crystal; space group; system; functional; remark; calculated smallest direct gap [eV]; expt.
Ga2SeS; R3m, no. 160; 2D sheet, 1 layer; r²SCAN+rVV10; -; 2.839; -
trigonal tellurium(0001) surface; P3121, no. 152; 11.9 Å film; PBE; doubtful: the gap is so narrow that the bands may be crossed or inverted; 0.651; bulk Te (hexagonal, P3121): band gap = 0.33 eV
rock-salt RbBr; Fm-3m; -; r²SCAN+D4; -; 4.887; band gap = 7.7 eV (single crystal)
Ga2In3As5(11-20) surface; R3m, no. 160; 4.2 Å film; HSE06+D4; -; 2.414; -
GeSiO4(110) surface; I41md, no. 109; 6.5 Å film; PBEsol; -; 2.999; -
GaAlS3; C2/m; -; HSE06@PBE; -; 2.640; -
α-LiAlO2; R-3m; -; PBE+D3; -; 6.598; -
LaCuOSe; P4/nmm; (100) surface, 8.0 Å film; PBE+U+D3; -; 1.839; bulk LaCuOSe (P4/nmm): band gap = 2.8 eV (powder, diffuse reflectance absorption edge)
WSSe; P-3m1; sheet, 2 layers; r2SCAN; -; 1.909; WSSe (alloy, P63/mmc): optical gap = 1.77 eV (1 layer, micro-photoluminescence peak)
Zn2In2S5; P63mc, no. 186; -; LDA; doubtful: the gap is so narrow that the bands may be crossed or inverted; 0.093; band gap = 2.61 eV (powder, diffuse reflectance)
Sn3S2Se4; R3, no. 146; -; PBE+D3(BJ); -; 0.864; -
Pb4CdSTe4; R3m; (11-20) surface, 8.8 Å film; SCAN; -; 1.328; -
Cd2SSe(11-20) surface; P3m1, no. 156; 8.4 Å film; HSE06@PBE; -; 2.574; -
2H-silicon carbide(10-10) surface; -; 21.4 Å film, hydrogen-capped; HSE06@PBE; -; 3.840; bulk SiC (cubic, F-43m): smallest direct gap = 6.0 eV (300 K)
hexagonal germanium dioxide(0001) surface; -; 9.5 Å film; r²SCAN+D3(BJ); -; 4.067; bulk GeO2 (hexagonal, quartz type, P3121): band gap = 6.6 eV
GeP; C2/m; -; HSE06@PBE; -; 0.795; band gap = 0.9 eV
aluminum arsenide; -; thin (10-10)-oriented layer, about 14 Å thick, with P for the outermost As; r²SCAN+rVV10; -; 2.128; -
Hf2ZrTiS8; P2/m, no. 10; 2D sheet, 2 layers; HSE06; -; 1.532; -
marcasite-type iron diphosphide(010) surface; Pnnm, no. 58; 11.2 Å film; LDA; doubtful: the gap is so narrow that the bands may be crossed or inverted; 0.274; -
carbon(110) surface; Fd-3m, no. 227; 15.1 Å film, hydrogen-capped; PBE; -; 1.997; bulk C (diamond, Fd-3m): smallest direct gap = 7.3 eV
Sb2Cl3I3; P31m, no. 157; 2D sheet, 1 layer; PBE0@PBE; -; 4.028; -
KNaGe7(11-20) surface; P3m1, no. 156; 9.4 Å film; PBE; doubtful: the gap is so narrow that the bands may be crossed or inverted; 0.096; -
AlGa5N6(10-10) surface; P31m, no. 157; 14.4 Å film; HSE06@PBE; -; 3.195; -
hafnium titanate; P21/m, no. 11; -; HSEsol; -; 5.079; -